At the SevenNet-0 (machine-learned potential) level, Rh$_2$NiCu$_2$Al$_5$ (space group C2/m, No. 12) (-0.8% uniaxial strain along [010]) shows an energy relative to the unstrained cell of 0.288 meV/atom and a uniaxial stress, positive in tension of -0.828 GPa.
At the DFT-PBE level, cubic PbTiO$_3$ (started as Pm-3m) shows a volume of 13 Å³ per atom. Measurements on PbTiO3 (P4mm) find a volume of 12.66 Å³/atom (90 K, diffraction).
At the PBE+D3(BJ) level, InGa$_2$P$_3$ (space group I$\bar{4}$m2, No. 119) (+6.75% shear strain between [100] and [001]) shows a computed band gap of 0.9 eV.
At the DFT-r2SCAN level, GeSiO$_4$ (space group Cmmm, No. 65) (+4.5% shear strain between [001] and [010]) (remark: without LO-TO splitting) shows a highest zone-center phonon of 908 cm⁻¹.
According to vdW-DF-C09, NaLaTi$_2$O$_6$ (space group P4/mmm, No. 123) has a computed smallest direct gap of 2.194 eV.
According to PW91, a 2D slab of Sn$_4$S$_5$Se$_3$ (+1% uniaxial strain in its plane, at right angles to a shortest lattice vector, other dimensions held) (remark: doubtful) has an ionization energy of 6.2 eV.
At the PBE+D3(BJ) level, MgH$_4$ZnO$_4$ (space group P2/m, No. 10) shows a bulk modulus of 59 GPa.
At the DFT-PBE level, Ge$_7$Si (space group P3m1, No. 156) (+1% biaxial strain in the (0001) plane) shows an energy relative to the unstrained cell of 2.278 meV/atom and a mean in-plane stress, positive in tension of 1.427 GPa.
According to PET-OMAD-S+D3(BJ) (machine-learned potential), t-Te (+2.4% biaxial strain in the (0001) plane) (remark: doubtful: it relaxed to a cell whose proportions differ from the given one's by over 8%) has an energy relative to the unstrained cell of -0.130 meV/atom and a mean in-plane stress, positive in tension of -0.056 GPa.
According to LDA+U, TaVO$_5$ (space group I4mm, No. 107) has a volume of 17 Å³ per atom. Measurements on TaVO5 (Pnma) find a volume of 16.19 Å³/atom (diffraction).
According to vdW-DF-cx, LuCu$_2$Tl (space group Fm$\bar{3}$m, No. 225) has a formation energy of -0.2 eV per atom.
According to DFT (LDA), BaCaSn2O6 (space group P4/mmm) has a volume of 13 Å³ per atom.
At the PET-OMat-S (machine-learned potential) level, Sc$_2$CrFeO$_6$ (space group R3, No. 146) shows a volume of 11 Å³ per atom.
According to GW (G0W0@PBEsol), SiGe (space group Pmma, No. 51) (at 6 GPa) has a computed smallest direct gap of 0.955 eV.
At the MACE-MPA-0 (machine-learned potential) level, LiAlCr$_4$S$_8$ (space group F$\bar{4}$3m, No. 216) shows a longitudinal speed of sound in a polycrystal of 6.239 km/s, a transverse speed of sound in a polycrystal of 3.193 km/s and an elastic Debye temperature of 405.5 K.
According to DFT-PBE, LiBiO$_3$ (space group R$\bar{3}$, No. 148) (on the lattice of LiNbO3) (remark: doubtful) has a hole mass (harmonic mean over directions) of 2.311 m_e.
At the Stillinger-Weber (force field) level, HgZnS$_2$ (space group P6$_3$mc, No. 186) shows a lowest optical phonon at the zone centre (negative if imaginary) of 39.01 cm⁻¹.
According to rev-vdW-DF2, SrPbSbI (space group R3m) (on the lattice of SrPbAsI) has a mean distance to the nearest neighbour of 3.119 Å and a mean distance from the Sb site to its 6 nearest neighbours of 3.102 Å.
According to PET-OMat-S (machine-learned potential), MnFe5 (space group P2/m) (-0.5% biaxial strain in the (010) plane) has a volume of 11 Å³ per atom.
According to CHGNet 0.3.0+D3(BJ) (machine-learned potential), rhombohedral BaTiO3 (space group R3m) (-0.8% biaxial strain in the (10-10) plane) has a lowest optical phonon at the zone centre (negative if imaginary) of 85.35 cm⁻¹.
According to DFT-PBEsol, B2 CoFe (space group Pm$\bar{3}$m, No. 221) has a bulk modulus of 218 GPa. In the lab, it shows a bulk modulus of 188 GPa (300 K).
According to DFT-PBEsol, Hf$_2$ZrSe$_6$ (space group Immm, No. 71) has a density of 7.580 g/cm³, a mean distance to the nearest neighbour of 2.738 Å, a lattice constant a of 4.902 Å, a lattice constant b of 6.593 Å, a lattice constant c of 12.50 Å and a mean distance from the Se site to its 4 nearest neighbours of 2.812 Å.
At the DFT (LDA) level, Sr$_2$HfTiO$_6$ (space group Amm2, No. 38) (+0.75% biaxial strain in the (001) plane) shows an energy relative to the unstrained cell of 1.376 meV/atom and a mean in-plane stress, positive in tension of 2.506 GPa.
According to LDA+U, WMo3O12 (space group Pm) has a volume of 12 Å³ per atom.
According to DFT-PBEsol, BaCa$_3$ (space group Fm$\bar{3}$m, No. 225) has a shear modulus (Hill average) of 8.65 GPa, a Young's modulus (Hill average) of 21.84 GPa, an elastic constant C11 of 20.01 GPa, an elastic constant C12 of 13.05 GPa, an elastic constant C44 of 15.63 GPa and a Poisson's ratio (Hill average) of 0.263.
At the DFT-PBE level, CaB2SnO6 (space group R-3) (-0.5% biaxial strain in the (10-10) plane) (remark: doubtful) shows a hole mass (harmonic mean over directions) of 2.598 m_e.
At the optB88-vdW level, Ti4CN3 (space group C2/m) (remark: doubtful: it includes the strain energy of another functional's geometry) shows a formation energy of -1.7 eV per atom.
At the RPBE level, CaHgZnO$_3$ (space group Cm, No. 8) (at 8 GPa) shows a volume of 13 Å³ per atom.
At the PW91 level, a 2D slab of Mg$_2$SiSe$_6$S (remark: doubtful) shows an electron affinity of 4.7 eV.
According to PET-OMAD-S+D3(BJ) (machine-learned potential), sphalerite-type CdTe (+1% uniaxial strain along [111], other dimensions held) (remark: without LO-TO splitting) has a highest zone-center phonon of 151 cm⁻¹. When unstrained CdTe (F-43m) is measured, the highest zone-centre phonon is 141 cm⁻¹ (Raman scattering).
According to DFT-PBE, bcc In has a volume of 28 Å³ per atom. Experiment gives In (I4/mmm) a volume of 25.49 Å³/atom (diffraction).
According to DFT (LDA), AgAl (space group Cmmm, No. 65) has a density of states within about 0.2 eV of the Fermi level of 0.262 states/eV per atom and a mean Fermi velocity of 10.59 10⁵ m/s.